compound & space group & case & functional & result & lab value \\
\hline
Ba2AlTaO6 & P4/mmm & - & DFT (LDA) & V/N 13 Å3/atom & - \\
Ni$_{9}$GaAl$_{2}$ & P4/mmm, #123 & - & SevenNet-l3i5 (machine-learned potential) & C$_{44}$ 104.9 GPa & - \\
ordered GeSe$_{1.5}$S$_{0.5}$ & - & free-standing 2D crystal, cell parameters taken from Sn$_{2}$Se$_{3}$S & DFT-HSE06 & conduction band minimum below the vacuum level 6.0 eV & - \\
YSc$_{2}$N$_{3}$ & P$\bar{3}$m1, #164 & +0.5% (0001) biaxial strain & DFT-PBEsol & D(E) averaged from about 0.4 eV below to about 0.4 eV above E$_{F}$ 0.041 states/eV per atom; E(ε) − E(0) 0.760 meV/atom; mean in-plane stress (negative in compression) 2.157 GPa & - \\
SnWO$_{5}$ & Cc, #9 & - & DFT-PBEsol & B$_{0}$ 97 GPa & - \\
fluorite-type AuGa$_{2}$ & - & - & DFT-PBE & V/N 20 Å3/atom & volume = 18.57 Å³/atom (diffraction) \\
Zn$_{3}$In$_{2}$Si$_{3}$N$_{8}$ & Pm, #6 & -1% uniaxial strain parallel to [100] & DFT-PBEsol & a-axis length 5.596 Å; cell parameter along the b axis 3.138 Å; cell length c 10.49 Å; theoretical density 5.615 g/cm³; average nearest-neighbor distance 1.841 Å; minimum first-shell distance around N 1.695 Å & - \\
ordered Sn$_{0.5}$Ge$_{0.5}$ & F$\bar{4}$3m, #216 & -3% (001) biaxial strain & DFT-PBEsol & theoretical density 5.763 g/cm³; average nearest-neighbor distance 2.618 Å; minimum first-shell distance around Sn 2.618 Å; longest Sn bond length in the first coordination shell 2.618 Å; strain component in the direction normal to (001) 2.812 % & - \\
Mo$_{2}$C & Pbcn, #60 & -3% uniaxial strain parallel to [100] & DFT-PBE & a-axis length 4.605 Å; cell parameter along the b axis 6.113 Å; cell length c 5.269 Å; theoretical density 9.131 g/cm³; average nearest-neighbor distance 2.095 Å; minimum first-shell distance around Mo 2.095 Å & Mo2C (Pbcn): a = 4.737, b = 6.032, c = 5.202 Å (powder XRD, on the paper's own axes); unstrained Mo2C (β, orthorhombic, Pbcn): density = 9.18 g/cm³ \\
Pb$_{3}$ZrTi$_{2}$O$_{9}$ & Pmm2, #25 & +0.75% uniaxial strain parallel to [100] & DFT (LDA) & E(ε) − E(0) 0.383 meV/atom; uniaxial stress (tension positive) 1.288 GPa & - \\
MnFePt2Ni4 & Pmm2 & - & PET-OMat-S (machine-learned potential) & B$_{0}$ 180 GPa & - \\
Si$_{6}$C$_{5}$Ge & Cm, #8 & at 8 GPa & DFT-PBE & a-axis length 16.78 Å; cell parameter along the b axis 3.111 Å; cell length c 5.589 Å; theoretical density 3.630 g/cm³; average nearest-neighbor distance 1.911 Å; minimum first-shell distance around Ge 2.201 Å & - \\
ordered In$_{0.75}$Ga$_{0.25}$P$_{0.5}$As$_{0.5}$ & Cm, #8 & -1.6% (010) biaxial strain & DFT-PBE & V/N 26 Å3/atom & - \\
RuNiCo$_{2}$ & P4/mmm, #123 & - & DFT-PBEsol & net magnetic moment μ 0.9 Bohr magnetons per atom & - \\
Cu2Se & Pn-3m & at 4.5 GPa & DFT-r2SCAN & electron effective mass m* 0.24 m_0 & - \\
InTe & - & free-standing 2D crystal & PBE+D3(BJ) & conduction band minimum below the vacuum level 3.9 eV & - \\